First-principles data

cubic CdCo$_3$O$_4$ in Pm$\bar{3}$m by revPBE (remark: not the ground state) -> enthalpy of formation -0.58 eV/atom
orthorhombic Sr$_2$HfPbO$_6$ in Pmm2 by DFT-PBE -> average electron effective mass 0.27 m₀
WCrS4 in P-6m2, on the lattice of WCrSe4 by DFT-PBE (remark: doubtful) -> density of states within about 0.2 eV of the Fermi energy 0.145 states/eV per atom
GaAs, (001) in-plane biaxial strain of -1% by GW (G0W0@PBE) -> theoretical minimum direct energy gap 0.933 eV; vs lab value: unstrained GaAs (sphalerite, F-43m): band gap = 1.43 eV (at Γ)
trigonal TiMoSe$_4$ in P$\bar{3}$m1 by rev-vdW-DF2 -> density of states within about 0.2 eV of the Fermi energy 0.374 states/eV per atom, Drude plasma energy ħω_p averaged over directions 2.568 eV, bare in-plane plasma frequency ω$_p$,ab 3.134 eV, free-carrier plasma energy in the c direction 0.391 eV, ρ$_{0λ}$ averaged over transport directions 32.44 10⁻¹⁶ Ω m², basal-plane resistivity scaling figure of merit (ρ$_{0λ}$) 22.02 10⁻¹⁶ Ω m²
Pb3Ge2Te5 in R-3m by DFT (LDA) -> average electron effective mass 0.10 m₀
tetragonal AgGaS$_2$, (001) in-plane biaxial strain of +2% by DFT-PBE -> E(ε) − E(0) 3.115 meV per atom, avg. in-plane stress (+ = tension) 1.146 GPa
monoclinic MgSiO$_3$ in C2/m, (001) in-plane biaxial strain of +1% by DFT (LDA) -> average electron effective mass 0.38 m₀
marcasite-type OsP$_2$ in Pnnm, ε = +2% along [100], all other strain components zero by DFT-PBEsol -> lowest optical phonon frequency at Γ (imaginary shown as negative) 151.0 cm⁻¹
HfSiO4 in R-3m, +1.5% biaxial strain in the (0001) plane by DFT (LDA) (remark: doubtful) -> directional harmonic mean hole mass ⟨1/m$_h$*⟩⁻¹ 1.789 m₀
HgCoOSe in P3m1 by LDA+U (remark: not the ground state) -> net magnetic moment μ 0.69 μB per atom
wurtzite BN by DFT-HSE06 -> theoretical minimum direct energy gap 9.969 eV; vs lab value: BN (hexagonal (layered), P63/mmc): smallest direct gap = 6.42 eV (film, 300 K, photocurrent excitation spectroscopy)
rhombohedral Y$_2$CdP$_2$Br$_2$ in R3m, (0001) in-plane biaxial strain of +0.75% by DFT-r2SCAN -> perpendicular strain ε$_⊥$ along the (0001) normal -0.637 %
orthorhombic Ta$_2$O$_5$ in Pbam by HSE06@PBE -> theoretical minimum direct energy gap 4.770 eV; vs lab value: Ta2O5 (Amm2): band gap = 4.0 eV (powder, diffuse reflectance)
cubic Sr$_2$RuFeO$_6$ in Fm$\bar{3}$m by DFT-PBEsol (remark: doubtful) -> longitudinal sound velocity v$_l$ (polycrystalline) 6.117 km/s, polycrystalline shear wave velocity 3.580 km/s, Debye temperature from elastic constants 522.4 K
LaO6RuSr2 in R-3, +3% biaxial strain parallel to (11-20) by LAK -> net magnetic moment μ 0.30 μB per atom
cubic SrHg in Pm$\bar{3}$m by DFT-PBEsol (remark: without LO-TO splitting) -> highest-frequency Γ mode without LO–TO splitting 90 cm⁻¹
orthorhombic ordered NbW$_{0.5}$Mo$_{0.5}$S$_4$ in Pmm2, +3% biaxial strain in (010), no Poisson relaxation by GFN1-xTB (tight binding) (remark: doubtful: it relaxed to a cell whose proportions differ from the given one's by over 8%) -> density of states within about 0.4 eV of the Fermi energy 0.521 states/eV per atom, E(ε) − E(0) 17.34 meV per atom, avg. in-plane stress (+ = tension) 5.050 GPa
orthorhombic Ta$_3$VO$_{10}$ in Amm2 by DFT-r2SCAN -> enthalpy of formation -2.84 eV/atom
rhombohedral ordered W$_{0.5}$Mo$_{0.5}$ in R$\bar{3}$m, under 3 GPa pressure by WC -> density of states within about 0.2 eV of the Fermi energy 0.752 states/eV per atom, average v$_F$ 6.941 10⁵ m/s
Sr2Cu3O4I2 in I4/mmm by PW91 (remark: doubtful) -> density of states within about 0.4 eV of the Fermi energy 0.342 states/eV per atom, maximum atom-resolved spin moment 0.000 μB
CdHgZn2Te4 in Cm by DFT-PBE -> atomic volume 32.9 Å³ per atom
monoclinic Al$_4$PN$_3$ in Cm by MACE-MPA-0 (machine-learned potential) (remark: without LO-TO splitting) -> highest-frequency Γ mode without LO–TO splitting 639 cm⁻¹
stumpflite (PtSb), (11$\bar{2}$0) in-plane biaxial strain of -2% by DFT-PBE (remark: without LO-TO splitting) -> highest-frequency Γ mode without LO–TO splitting 196 cm⁻¹